First-principles data

formula	symmetry	system	functional	result	observed
CaCuZnGe2	I-4m2	-	r2SCAN meta-GGA	bulk modulus 79 GPa	-
Hf2InGe	P4/mmm, tetragonal	-	r2SCAN meta-GGA	theoretical band gap 0.00 eV	-
PdSi2	I4/mmm, tetragonal	-	GGA-PBEsol	density of states within about 0.2 eV of the Fermi level 0.482 states/eV per atom; mean Fermi velocity 6.632 10⁵ m/s; energy relative to the C2/m structure 209.5 meV/atom	-
ZnGa2SnN4	Pm, monoclinic	-	HSE06 hybrid DFT	volume 12.4 Å³/atom	-
SrMnCl4	P2/m, monoclinic	magnetic configuration: parallel	TM	magnetic moment 0.83 μB/atom	-
K5PdAgO2	P4/mmm, tetragonal	[001] axis strained uniaxially by +2%	HSE06 hybrid DFT	volume 30.0 Å³/atom	-
RhPdIn2	P4/mmm, tetragonal	initial space group P4/mmm, form 2	r2SCAN meta-GGA	bulk modulus 150 GPa	-
AuAlGeSe4	I-4, tetragonal	-	HSEsol	electron effective mass 0.16 m_e	-
TaVCo2	P21/m	-	r2SCAN meta-GGA	volume 12.9 Å³/atom	-
CoAsS (cobalt sulfarsenide)	P2/m, monoclinic	-	r2SCAN meta-GGA	density of states within about 0.2 eV of the Fermi level 0.461 states/eV per atom; energy relative to the Pca21 structure 138.5 meV/atom	-
PtSeTe	P6_3mc, hexagonal	-	rev-vdW-DF2	volume 23.1 Å³/atom	-
Rh2Mg3	P-3m1, trigonal	-	GGA-PBEsol	density of states within about 0.2 eV of the Fermi level 0.380 states/eV per atom	-
Ta3B2	P4/mbm	+1% uniaxial strain along [100]	r2SCAN-L	density of states within about 0.2 eV of the Fermi level 0.257 states/eV per atom	-
Ru2Cu3PtAl6	P4/mmm	-	PBEsol+SOC	density of states within about 0.4 eV of the Fermi level 0.289 states/eV per atom	-
TiCoGe	P-62m, hexagonal	[0001] axis strained uniaxially by -0.8%	GGA-PBEsol	lattice constant a 6.106 Å; lattice constant c 3.690 Å; density 7.501 g/cm³; mean distance to the nearest neighbour 2.438 Å; shortest distance from Co to its first shell of neighbours 2.364 Å; longest distance from Co to its first shell of neighbours 2.934 Å	unstrained TiCoGe (Fe2P type, P-62m): a = 6.222, c = 3.728 Å
BiBr3	R-3	-	HSE06+D3	theoretical smallest direct gap 3.655 eV; shear modulus (Hill average) 4.07 GPa; Young's modulus (Hill average) 10.47 GPa; elastic constant C11 21.46 GPa; elastic constant C12 9.58 GPa; elastic constant C13 2.62 GPa	-
WSe2	P-6m2	at 4 GPa	evGW@r2SCAN	theoretical band gap 1.67 eV	WSe2 (P-6m2): optical gap = 1.74 eV (film, 1 layer, 12 K, micro-photoluminescence)
Y2Co2CIn2	C2/m, monoclinic	pressure: 10 GPa	r2SCAN meta-GGA	lattice constant a 10.93 Å; lattice constant b 3.773 Å; lattice constant c 7.198 Å; density 7.468 g/cm³; mean distance to the nearest neighbour 2.177 Å; shortest distance from Co to its first shell of neighbours 1.751 Å	-
MnN2Se2	P-3m1, trigonal	-	rev-vdW-DF2	density of states within about 0.2 eV of the Fermi level 0.259 states/eV per atom; spin polarisation near the Fermi level -48.93 %; largest spin moment on one atom 2.720 μB; magnetocrystalline anisotropy (positive for an easy axis) 0.017 meV/atom; magnetocrystalline anisotropy per volume (positive for an easy axis) 0.135 MJ/m³; orbital moment of the most magnetic element 0.029 μB	-
CaPbY4O8	F-43m, cubic	-	DFT-LDA	electron effective mass 0.83 m_e	-
Ba3GeAlSn2	Imm2, orthorhombic	-4.5% uniaxial deformation along [100], cell otherwise fixed	HISS	density of states within about 0.2 eV of the Fermi level 0.463 states/eV per atom; energy relative to the unstrained cell 17.58 meV/atom; uniaxial stress, positive in tension -3.871 GPa	-
C2H6Mg	P21/c	-	r2SCAN+D3(BJ)	volume 8.3 Å³/atom	-
PbAg2GeO4	I222, orthorhombic	-	SCAN	hole mass (harmonic mean over directions) 0.878 m_e	-
CdHg2Zn2Se5	R3m, rhombohedral	-	HSE06 hybrid DFT	theoretical band gap 0.67 eV	-